Computed values

## Pd5In3 (Pbam, orthorhombic)
PW91 results
near-Fermi-level density of states (DOS, window half-width ≈ 0.4 eV): 0.343 states/eV per atom

## Ti2CuZnSi4 (P-4m2, tetragonal)
DFT-PBEsol results
theoretical E_g: 0.00 eV

## FeRhSi (Pnma, orthorhombic)
DFT-PBE results
V/N: 12.6 Å³/atom

## Ta3NbN4O4 (Cm), +1% biaxial strain in the (001) plane
DFT-PBEsol results
V/N: 13.6 Å³/atom

## CaB6 (calcium hexaboride) (Pm-3m, cubic)
DFT-PBE results
ρ_calc: 2.442 g/cm³
mean nearest-neighbor separation: 1.870 Å
lattice parameter along the a axis: 4.148 Å
mean bond length between the Ca site and its 24 nearest neighbours: 3.050 Å
expt.: density 2.49 g/cm³ (cubic), a = 4.152 Å

## B1 hafnium nitride
PET-MAD-S 1.6 (machine-learned potential) results
V/N: 11.6 Å³/atom
expt.: volume 11.53 Å³/atom (diffraction)

## Rh (rhodium metal)
GFN1-xTB (tight binding) results
longitudinal acoustic velocity (polycrystalline average): 5.060 km/s
isotropic aggregate V_S: 2.669 km/s
elastic-constant Debye temperature T_D: 366.6 K
expt.: longitudinal speed of sound 6190 m/s (fcc, 293 K), transverse speed of sound 3.64 km/s (polycrystal), Debye temperature 528.6 K (polycrystal, calorimetric, adiabatic calorimetry at 1.4-4.2 K)

## TiMoN2 (P3m1, trigonal)
AM05 results
near-Fermi-level density of states (DOS, window half-width ≈ 0.2 eV): 0.548 states/eV per atom
maximum site-projected spin moment: 0.002 μB

## Ga5NSb4 (I-4, tetragonal)
PET-MAD-S 1.6 (machine-learned potential) results
Hill-averaged shear modulus G_H: 35.66 GPa
Young's modulus (Voigt–Reuss–Hill average): 89.08 GPa
single-crystal elastic constant C11: 99.23 GPa
single-crystal elastic constant C12: 34.11 GPa
single-crystal elastic constant C13: 42.83 GPa
single-crystal elastic constant C33: 94.82 GPa

## Cs2BaGeI6 (P4/mmm), at 1.5 GPa
DFT-PBE results
lattice parameter along the a axis: 6.291 Å
lattice parameter c: 12.37 Å
ρ_calc: 4.199 g/cm³
mean nearest-neighbor separation: 3.280 Å
mean bond length between the Ba site and its 6 nearest neighbours: 3.200 Å

## Heusler TiCo2Sn (Fm-3m, cubic)
DFT-r2SCAN results
maximum site-projected spin moment: 1.255 μB
polycrystalline Poisson's ratio ν (Hill average): 0.273
longitudinal acoustic velocity (polycrystalline average): 5.878 km/s
isotropic aggregate V_S: 3.284 km/s
elastic-constant Debye temperature T_D: 452.8 K
expt.: ordered moment 1.03 μB (for Co, Moment per Co)

## LaLuO3 (lanthanum lutetium oxide) (P3m1, trigonal), biaxial ε_∥ = -0.8%, (0001) plane
DFT-PBEsol results
lowest zone-centre optic mode frequency (negative when imaginary): 100.2 cm-1

## rocksalt tin monosulfide (Fm-3m, cubic)
DFT-PBEsol results
remark: without LO-TO splitting
highest optical phonon frequency at Γ: 39 cm-1

## InSe (I4/mcm), -2% uniaxial strain along [001]
MACE-MPA-0 (machine-learned potential) results
V/N: 29.1 Å³/atom

## HfWZrC3 (P-3m1), at 15 GPa
PET-MAD-S 1.6 (machine-learned potential) results
V/N: 11.3 Å³/atom

## Mg2PtO4 (Imma), -0.75% uniaxial strain along [001]
DFT (LDA) results
lattice parameter along the a axis: 5.885 Å
b-axis length: 6.115 Å
lattice parameter c: 8.355 Å
ρ_calc: 6.797 g/cm³
mean nearest-neighbor separation: 1.981 Å
d_min(O–first shell): 1.929 Å